DFT results

compound; space group; system; theory; remark; result; observed
Pb3Ba; R-3m; (0001)-oriented surface, 14.3 Å film; HSE12s; doubtful: it includes the strain energy of another functional's geometry; surface energy 0.37 J m⁻²; -
W5Ta4; I4/mmm; (101)-oriented surface, 12.1 Å film; r2SCAN+SOC; doubtful: it includes the strain energy of another functional's geometry; surface energy 3.56 J m⁻²; -
PdNi3Rh8Ti4; I4/mmm; -; GGA-PBEsol; -; "average DOS within approximately ±0.4 eV of the Fermi level 0.893 states/eV per atom; excess enthalpy over a mechanical mixture of P4/mmm TiRh2Ni and P4/mmm TiRh2Pd 3.520 meV atom⁻¹"; -
KLiCu2Br4; I222; (001) surface, 12.5 Å film; PET-MAD-S 1.6 (machine-learned potential); -; surface energy 0.10 J m⁻²; -
TiRh2Sn; I4/mmm; (100) surface, 4.1 Å film; HSE06; -; work function φ 4.38 eV; -
ZnSc2O4; R3m; neutral vacancy on the scandium sublattice (6-fold site), 28-atom cell; HSE06; -; "calculated largest spacing between adjacent energy levels near the Fermi level 3.029 eV; calculated energy separation between the highest filled and lowest empty states 0.998 eV; net spin magnetisation per cell 3 μ_B; maximum atom-resolved spin moment 0.728 μ_B"; -
MoSnSe4; Cm; freestanding sheet, 2 layers; rVV10; -; average DOS within approximately ±0.2 eV of the Fermi level 0.432 states/eV per atom; -
CrHf2B6; P6/mmm; (10-10)-oriented surface, 4.6 Å film; GGA-PBEsol; -; work function φ 4.41 eV; -
Rh4YMgSb2; R-3m; -; MACE-MPA-0 (machine-learned potential); -; softest optical mode frequency at q = 0 (negative if unstable) 66.17 cm⁻¹; -
CoZr3Si3; C2/m; neutral vacancy on the zirconium sublattice (8-fold site), 42-atom cell; GGA-PBEsol; -; average DOS within approximately ±0.4 eV of the Fermi level 0.572 states/eV per atom; -
YCuOSe; P4/nmm; -; SevenNet-0 (machine-learned potential); -; heat of formation -1.98 eV per atom; -
Al16Ir7Ti6; Fm-3m; gold-on-iridium substitution (site 1 of 2), 1 in 7; r²SCAN; -; substitution energy 0.94 eV; -
InCa3N3; P63/m; (0001)-oriented surface, 7.5 Å film; LDA; -; ionization energy 4.37 eV; -
Sn8CdZnCu6La4; I-42m; -; r²SCAN; -; volume per atom 22.2 Å³/atom; -
BiCu3S4; P-43m; -; r²SCAN; -; average DOS within approximately ±0.4 eV of the Fermi level 0.590 states/eV per atom; -
ordered Sn0.5Ge0.5O2; Cmmm; arsenic-on-oxygen substitution (next to 2 Ge and 1 Sn), 1 in 16; r²SCAN; -; "net spin magnetisation per cell 1 μ_B; maximum atom-resolved spin moment 0.456 μ_B"; -
BaCaZn; P4/nmm; (110) surface, 5.4 Å film; HSE12s; doubtful: it includes the strain energy of another functional's geometry; surface energy 0.41 J m⁻²; -
β-yttrium disilicate; -; vanadium-on-silicon substitution, 1 in 6; GGA-PBEsol; -; "net spin magnetisation per cell 1 μ_B; maximum atom-resolved spin moment 0.737 μ_B"; -
Sc5Ni2Bi; I4/mcm; -; HSE06; -; average DOS within approximately ±0.4 eV of the Fermi level 0.715 states/eV per atom; -
vanadium(III) oxyfluoride; P41212; (001)-oriented surface, 7.6 Å film; WC; doubtful: it includes the strain energy of another functional's geometry; surface energy 1.34 J m⁻²; -
Al2CdS3Se; P1; neutral native aluminum interstitial, 35-atom cell; HSE06; -; "calculated largest spacing between adjacent energy levels near the Fermi level 1.203 eV; calculated energy separation between the highest filled and lowest empty states 0.701 eV; net spin magnetisation per cell 1 μ_B; maximum atom-resolved spin moment 0.232 μ_B"; -
SnCoLa5; P4/mmm; gold-on-cobalt substitution, 1 in 4; PET-OMat-S (machine-learned potential); -; substitution energy -1.16 eV; -
Nb2ZrSnS8; P2/m; -; SG4; -; average DOS within approximately ±0.4 eV of the Fermi level 0.432 states/eV per atom; -
NbK7As4; Pmn21; -; HISS; -; "calculated largest spacing between adjacent energy levels near the Fermi level 1.926 eV; calculated energy separation between the highest filled and lowest empty states 1.926 eV"; band gap 1.8 eV